Computed values

Within GGA-PBEsol, BaFe2PbO6 (P4/mmm) (-0.8% biaxial strain in the (001) plane) is found to have a net moment of 0.71 μB/atom. In the lab, unstrained CaCu3Ti4O12 (Im-3) shows a volume of 10.09 Å³/atom (diffraction). CCTO (calcium copper titanium oxide) (biaxial ε∥ = +0.75%, (111) plane) was studied in GGA-PBEsol, where its volume equals 10.1 Å³/atom. LaYAl2O6 (Imm2) was studied in r2SCAN meta-GGA, where its elastic Debye temperature equals 684.7 K. ScAgSe2 (R3m, No. 160) was studied in GGA-PBEsol, where its hole mass (harmonic mean over directions) equals 0.298 m_e. HfSn3S8 (R-3m, No. 166) was studied in GGA-PBE, where its calculated smallest direct gap equals 0.795 eV. Within SevenNet-0 (machine-learned potential), Rb3K3Cu2O2 (P-4m2, No. 115) is found to have a shear modulus (Hill average) of 10.37 GPa, a Young's modulus (Hill average) of 26.23 GPa, an elastic constant C11 of 33.65 GPa, an elastic constant C12 of 10.96 GPa, an elastic constant C13 of 11.19 GPa and an elastic constant C33 of 33.70 GPa. A free-standing 2D crystal of HfPtSe3Te (+1.6% in-plane biaxial strain) was studied in r2SCAN meta-GGA (remark: doubtful), where its ionization energy equals 4.78 eV. Within PBE+D3(BJ), AgCuS2 (P21/c, No. 14) (biaxial ε∥ = +0.75%, (001) plane) is found to have a density of states within about 0.2 eV of the Fermi level of 0.393 states/eV per atom.